{"formula": "Al2Ga2SSe3", "sg": "No. 156", "xc": "PET-OMAD-S+D3(BJ) (machine-learned potential)", "volume per atom [Å3/atom]": 22.4}
{"formula": "BaHfIr6Si4", "sg": "No. 191", "xc": "PET-OMat-S (machine-learned potential)", "volume per atom [Å3/atom]": 16.8}
{"formula": "HfZrVN3", "sg": "P3m1", "case": "-0.8% biaxial strain in the (0001) plane", "xc": "DFT (PBEsol)", "remark": "doubtful", "volume per atom [Å3/atom]": 10.5}
{"formula": "HfNb3O8", "sg": "No. 71", "case": "ε_biax = +3.6% in the (010) plane", "xc": "MACE-MPA-0 (machine-learned potential)", "volume per atom [Å3/atom]": 13.0}
{"formula": "anatase hafnium oxide", "expt.": "HfO2 (P21/c): volume = 11.53 Å³/atom (diffraction)", "xc": "r2SCAN+D3(BJ)", "volume per atom [Å3/atom]": 13.9}
{"formula": "antiperovskite La3InN", "sg": "Pm-3m", "expt.": "volume = 26.96 Å³/atom (diffraction)", "xc": "PET-OMat-S (machine-learned potential)", "volume per atom [Å3/atom]": 27.2}
{"formula": "O6Si2Sn", "sg": "No. 21", "case": "ε_biax = -1.6% in the (001) plane", "xc": "MACE-MPA-0 (machine-learned potential)", "volume per atom [Å3/atom]": 16.3}
{"formula": "zinc-blende SnC", "sg": "F-43m", "case": "+1.6% uniaxial strain along [110]", "xc": "DFT (PBEsol)", "volume per atom [Å3/atom]": 16.1}